{"formula": "Ba2Mn2Sb4Th", "sg": "#12", "xc": "DFT-r2SCAN", "electron band mass [mₑ]": 0.33}
{"formula": "CuGe2Nb", "sg": "#129", "xc": "DFT-r2SCAN", "formation energy from the elements [eV/atom]": -0.28}
{"formula": "GeSeTe3Zr", "sg": "#36", "xc": "DFT-HSE06", "theoretical lowest direct bandgap [eV]": 1.08, "theoretical electronic band gap Eg with SOC included [eV]": 0.85}
{"formula": "ordered MoSe1.5S0.5", "sg": "#156", "case": "gap: HSE06, wavelength: 589, thickness: 500", "xc": "r2SCAN+rVV10 with independent particles and HSE06's gap", "ε∞ (IPA)": 12.90}
{"formula": "AlGeSiTh", "sg": "#63", "xc": "DFT-r2SCAN", "average volume per atom [A^3/atom]": 20.0}
{"formula": "Mo2MnB4", "sg": "Immm", "xc": "DFT-r2SCAN", "rms Fermi velocity [10⁵ m/s]": 3.38, "ωp↑² − ωp↓² (↑ majority spin, ↓ minority spin) [eV²]": 0.0}
{"formula": "Ba4Hg3", "sg": "I-43d", "xc": "a learned potential, Reuss's bound at 300 K, on a structure that the potential relaxed and DFT didn't", "bulk modulus in the Reuss approximation at 300 K computed with a machine-learned force field [GPa]": 18.9}
{"formula": "AlHg2Li2", "sg": "#166", "xc": "r2SCAN, for the best-conducting or the mean polarisation", "lowest plasmon energy ħω_p (highest-conductivity or averaged polarization) [eV]": 9.83}
{"formula": "Ga2In2Sr", "sg": "#139", "xc": "DFT-r2SCAN", "formation energy from the elements [eV/atom]": -0.44}
{"formula": "Hg3AsS4Cl", "sg": "P63mc", "xc": "DFT-r2SCAN", "formation energy from the elements [eV/atom]": -0.33}
{"formula": "ordered Rb0.25Na0.75MgF3", "sg": "#204", "xc": "DFT-r2SCAN", "ρ [g/cm3]": 3.38, "energy relative to competing phases [meV atom⁻¹]": 14, "E_coh per atom [eV/atom]": 4.57}
{"formula": "CuGaO2", "sg": "#33", "xc": "r2SCAN+rVV10 with independent particles and HSE06's gap", "ε∞ (IPA)": 5.08, "spread of the absorption onset energy E_onset between polarisations [eV]": 0.14, "theoretical maximum solar cell efficiency for a film 500 nm thick [%]": 25.9, "optical absorption coefficient α at 589 nm [per μm]": 11.20}
{"formula": "β-O2Se", "xc": "the Bethe-Salpeter equation (on r2SCAN's bands)", "BSE binding energy of the lowest singlet exciton [eV]": 1.246, "energy offset ΔE of the lowest optically bright exciton from the lowest singlet state [meV]": 0.000, "offset above S1 of the lowest singlet exciton that is not optically dark [meV]": 0.000, "total oscillator strength density of the lowest-lying bright exciton [per nm³]": 3.61, "first bright exciton's oscillator strength in its most strongly absorbed polarisation [per nm³]": 10.8, "E(S1) − E(T1) [meV]": 481.7}
{"formula": "AuGaZr", "sg": "#216", "xc": "DFT-r2SCAN", "εs": 22.2}
{"formula": "full-Heusler Na2SbTl", "xc": "DFT-HSE06", "average volume per atom [A^3/atom]": 27.0}
{"formula": "Ir2MgSi", "sg": "#225", "xc": "DFT-r2SCAN", "electrical resistivity at 300 K [micro-ohm cm]": 6.2}
{"formula": "Zn2P2Se6", "sg": "C2/m", "xc": "r2SCAN+rVV10", "net spin moment [μB/atom]": 0.00}
{"formula": "Ni2P7Si5", "sg": "#44", "xc": "a learned potential, Reuss's bound at 300 K, on a structure that the potential relaxed and DFT didn't", "bulk modulus in the Reuss approximation at 300 K computed with a machine-learned force field [GPa]": 112.5}
{"formula": "ReSSe", "sg": "#2", "case": "start: r²SCAN", "xc": "G0W0 from r2SCAN", "min. Eg^dir (G0W0, r2SCAN start) [eV]": 1.62, "lowest direct bandgap relative to the fundamental bandgap (one-shot GW from r2SCAN) [eV]": 0.00, "experimental value": "ReSSe (alloy, P-1): optical gap = 1.39 eV (exciton peak in optical absorption)"}
{"formula": "BiO4Pa", "sg": "#141", "xc": "DFT-r2SCAN", "formation energy from the elements [eV/atom]": -2.83}
{"formula": "ordered NaGeAs0.5P0.5", "sg": "#160", "xc": "DFT-PBE", "formation energy from the elements [eV/atom]": -0.27}
{"formula": "In2MgSe4", "sg": "#82", "xc": "DFT-r2SCAN", "electronic dielectric constant": 5.85, "frequency of the softest optical mode at the Brillouin-zone center [cm⁻¹]": 67, "max. Gamma-point phonon frequency (incl. LO/TO splitting) [cm⁻¹]": 303}
{"formula": "H4RhSr2", "sg": "#139", "xc": "DFT-PBEsol", "electrical resistivity of a square nanowire 8 nm wide at 300 K [micro-ohm cm]": 30.9}
{"formula": "ordered GaI0.5Br0.5", "sg": "#38", "xc": "r2SCAN+D4", "electron density-of-states effective mass [mₑ]": 0.51, "closest approach in energy of the next band to the lowest conduction band in the vicinity of the CBM [eV]": 0.85, "smallest principal value of the conduction-band effective mass tensor [mₑ]": 0.22, "electron effective mass in the heaviest direction [mₑ]": 0.59, "energy separation to the next conduction band at the CBM [eV]": 1.04, "hole DOS mass [mₑ]": 1.04}
{"formula": "dolomite-type B2O6SnSr", "xc": "DFT-r2SCAN", "ρ [g/cm3]": 4.51, "energy relative to competing phases [meV atom⁻¹]": -17, "E_coh per atom [eV/atom]": 6.07}
{"formula": "CoSe4Ta3Zr", "sg": "#55", "xc": "DFT-r2SCAN", "maximum local moment m_max [μB]": 0.46, "magnetization [T]": 0.00, "modulus of the electron spin polarization P(EF) [%]": 0.0, "ferromagnetic stabilization energy relative to the lowest competing magnetic order [meV per magnetic atom]": -12}
{"formula": "K2P2S6", "sg": "#71", "xc": "DFT-HSE06", "theoretical VBM–CBM gap [eV]": 2.63}
{"formula": "ordered BiI0.5Br0.5", "sg": "#12", "xc": "r2SCAN+D4", "electron density-of-states effective mass [mₑ]": 0.56, "closest approach in energy of the next band to the lowest conduction band in the vicinity of the CBM [eV]": 0.20, "smallest principal value of the conduction-band effective mass tensor [mₑ]": 0.13, "electron effective mass in the heaviest direction [mₑ]": 4.71, "energy separation to the next conduction band at the CBM [eV]": 0.41, "hole DOS mass [mₑ]": 1.00}
{"formula": "B8Co2LiLu", "sg": "#38", "xc": "DFT-r2SCAN", "ρ [g/cm3]": 6.20, "E_coh per atom [eV/atom]": 5.80, "density of states at the Fermi energy [per eV per atom]": 0.164}
{"formula": "Ho2InLi", "sg": "#225", "xc": "DFT-r2SCAN", "average volume per atom [A^3/atom]": 25.3}
{"formula": "BiBr3", "sg": "R-3c", "xc": "r2SCAN+rVV10", "largest principal effective mass of holes [mₑ]": 0.39, "energy separation to the next band at the valence band maximum [eV]": 0.72, "closest approach in energy of the next band to the lowest conduction band in the vicinity of the CBM [eV]": 0.67, "minimum energy spacing between the highest and second-highest valence bands near the band edge [eV]": 0.63, "average effective mass of the heavier carrier [mₑ]": 0.46, "heavier-to-lighter carrier mean effective mass ratio": 1.20}
{"formula": "ThAuIn", "sg": "P-62m", "xc": "DFT-r2SCAN", "formation energy from the elements [eV/atom]": -0.68}